Formula, Symmetry, System, Theory, Result, experiment
LuGaB2O6, R-3, -, HSE06, calculated E_g (direct) 7.042 eV; hole effective mass m_h* harmonically averaged over directions 1.831 m₀, -
Li2O, P42/mnm, -, LDA, K_0 74 GPa, "Li2O (antifluorite (alpha), Fm-3m): bulk modulus = 75 GPa (powder XRD under pressure)"
Ga7As4Sb3, R3, -, PBEsol0, calculated E_g (direct) 1.824 eV, -
ε-In2S3, -, +0.75% uniaxial strain along [0001], HSE06, average volume per atom 22 A^3/atom, unstrained In2S3 (R-3c): volume = 21.83 Å³/atom (diffraction)
Nb4TiC3, P63/mmc, at 16 GPa, GAM, average volume per atom 12 A^3/atom, -
Ti4W5, P-3m1, +2% biaxial strain in the (10-10) plane, HSE06, average volume per atom 16 A^3/atom, -
CuAuAgSn2, P3m1, -, LDA, average volume per atom 19 A^3/atom, -
K3SiTe3, C2/m, -, GGA-PBEsol, E_f -0.8 eV/atom, -
Cs2Ba2STe2, C2/m, on the lattice of Cs2Pb2STe2, r²SCAN, average nearest-neighbour interatomic distance 3.161 angstrom; average first-shell bond length around the Ba site 2.794 angstrom, -
NiCl3, R-3, -, rev-vdW-DF2, elastic tensor component C44 2.90 GPa; maximum atom-resolved spin moment 0.677 μ_B; Hill-averaged Poisson ratio 0.340, -
C2HgN2, I-42d, -, GLLB-SC, hole effective mass m_h* harmonically averaged over directions 3.063 m₀, -
Hf2Fe2Ir2AlGa, P-4m2, -, mTASK, threshold energy for strong absorption (10 per micrometer) 1.232 eV; optical reflectance for 589 nm light 51.39 %; 589 nm refractive index 4.593; optical extinction coefficient at a wavelength of 589 nm 2.552; 193 nm refractive index 2.053; optical extinction coefficient at a wavelength of 193 nm 2.576, -